Computed values

When ScAl6GaN8 (space group P3m1) (+3.6% uniaxial strain along [0001], other dimensions held) is calculated with PBEsol, the median energy of the optical transitions is 7.479 eV, the energy relative to the unstrained cell is 14.49 meV/atom and the uniaxial stress, positive in tension is 11.80 GPa.
We ran LDA+U on CaCr2S4 (space group P2/m) (spins parallel) and found that its largest spin moment on one atom is 2.869 μB.
When polar orthorhombic ZrO2 (under biaxial strain of +3% in the (010) plane) is calculated with HSE06, the lattice constant a is 5.427 Å, the lattice constant b is 4.974 Å, the lattice constant c is 5.239 Å, the density is 5.787 g/cm³, the mean distance to the nearest neighbour is 2.056 Å and the shortest distance from O to its first shell of neighbours is 2.028 Å. In the lab, ZrO2 (Pca21) shows a = 5.26, b = 5.068, c = 5.077 Å (diffraction, on the paper's own axes). In the lab, unstrained ZrO2 (phase not stated) shows a density of 6.1 g/cm³ (ceramic, approximate value).
We ran MS-B86bl on Hf3Zr6Ti3Fe2Se4 (space group P31m) and found that its density of states within about 0.4 eV of the Fermi level is 0.764 states/eV per atom.
When BaMgAg2V2O8 (space group P-3) (-1.6% uniaxial strain along [0001]) is calculated with PBE0, the computed smallest direct gap is 5.436 eV.
When Mn6C2O (space group P-421m) is calculated with HSE06, the net moment is 2.33 μB per atom.
When HfTiZr4Si4 (space group P4/m) (under biaxial strain of -2% in the (001) plane) is calculated with HSE06, the computed band gap is 0.00 eV.
We ran GFN1-xTB (tight binding) on Si (space group C2/m) and found that its hole mass (harmonic mean over directions) is 0.356 m_e. Experiment gives Si (phase not stated) a hole mass of 0.16 m_e (lowest hole mass).
We ran PBEsol on CaIn2GeO6 (space group R-3) (remark: doubtful) and found that its hole mass (harmonic mean over directions) is 2.610 m_e.
We ran PBEsol on BiP (space group R3m) (0.5 GPa) and found that its volume is 24.6 Å³ per atom.
When BaLaAlO4 (space group Imma) is calculated with SevenNet-0 (machine-learned potential), the energy of formation is -2.84 eV per atom.
When PbI2 (space group Pnma) is calculated with DD-RSH-CAM, the computed smallest direct gap is 3.466 eV. In the lab, PbI2 (P-3m1) shows a band gap of 2.6 eV (300 K).
When WVSSe2Te (space group P3m1) is calculated with rev-vdW-DF2, the density is 7.410 g/cm³, the mean distance to the nearest neighbour is 2.540 Å, the lattice constant a is 3.330 Å, the lattice constant c is 25.77 Å and the mean distance from the V site to its 6 nearest neighbours is 2.448 Å.
We ran PBEsol+DMFT on CrMoMn2Rh12 (space group I4/mmm) and found that its largest lasting moment of a d shell in the paramagnet is 3.664 μB and its largest instantaneous moment of a d shell is 3.825 μB.
When MnFe6Ni7 (space group P4/mmm) is calculated with r2SCAN (remark: doubtful: it includes the strain energy of another functional's geometry), the energy of formation is -0.07 eV per atom.
When Co3Pd (space group Imm2) is calculated with LDA, the density of states within about 0.2 eV of the Fermi level is 0.910 states/eV per atom, the mean Fermi velocity is 3.337 10⁵ m/s, the spin polarisation near the Fermi level is -67.62 % and the largest spin moment on one atom is 1.720 μB.
When He (space group Fm-3m) (4 GPa) is calculated with evGW0@r²SCAN, the computed smallest direct gap is 29.10 eV.
We ran r²SCAN0 on Sc2V2AsP3O16 (space group Cm) (ferromagnetic) and found that its largest spin moment on one atom is 1.880 μB.
When B11 TiAu (uniaxial [001] strain of -0.8%) is calculated with r²SCAN-L, the density of states within about 0.2 eV of the Fermi level is 0.526 states/eV per atom, the mean Fermi velocity is 3.959 10⁵ m/s, the energy relative to the unstrained cell is 0.358 meV/atom and the uniaxial stress, positive in tension is -0.757 GPa.
When Au2CuSb4 (space group R-3m) is calculated with BEEF-vdW, the volume is 24.5 Å³ per atom.
We ran LDA on NaHS (space group P4/nmm) and found that its median energy of the optical transitions is 6.776 eV.
We ran r2SCAN on WRh3 (space group Pm-3m) and found that its volume is 14.1 Å³ per atom. When WRh3 (P63/mmc) is measured, the volume is 14.00 Å³/atom (diffraction).
We ran mTASK on Sn3PtS6Se2 (space group C2/m) and found that its computed smallest direct gap is 1.895 eV.
When AlInB8P6Sb4 (space group Pm) (+2% [010] uniaxial strain, lateral dimensions fixed) is calculated with HSE06, the mean distance to the nearest neighbour is 2.070 Å, the shortest distance from Sb to its first shell of neighbours is 2.205 Å and the longest distance from Sb to its first shell of neighbours is 2.263 Å.
When Ti8FeCo3In4 (space group P1) (12 GPa) is calculated with HSE06, the computed band gap is 0.00 eV.
When URh2Ge2 (space group I4/mmm) is calculated with rVV10, the energy of formation is -0.54 eV per atom.
When CaBePH (space group P3m1) is calculated with PBEsol, the energy of formation is -0.82 eV per atom.
When Zn3Se2Te (space group I-4m2) (+1% uniaxial strain along [100]) is calculated with r2SCAN, the onset of strong absorption (10 per μm) is 3.003 eV, the reflectance at 589 nm is 23.57 %, the refractive index at 589 nm is 2.874, the extinction coefficient at 589 nm is 0.182, the refractive index at 193 nm is 1.804 and the extinction coefficient at 193 nm is 2.182.
When LuFeC2 (space group P4/nmm) is calculated with AM05, the computed band gap is 0.00 eV.
We ran r2SCAN on BaBi2S4 (space group Cmcm) (using the SrBi2S4 cell parameters) (remark: doubtful) and found that its extinction coefficient at 589 nm is 0.313.
We ran revTPSS on TiMoS2Te2 (space group P-6m2) (on the lattice of ZrMoS2Te2) and found that its net moment is 0.04 μB per atom.
When W2Mo2Ni (space group P1) (under biaxial strain of +1.5% in the (001) plane) is calculated with HSE06, the density of states within about 0.2 eV of the Fermi level is 0.526 states/eV per atom.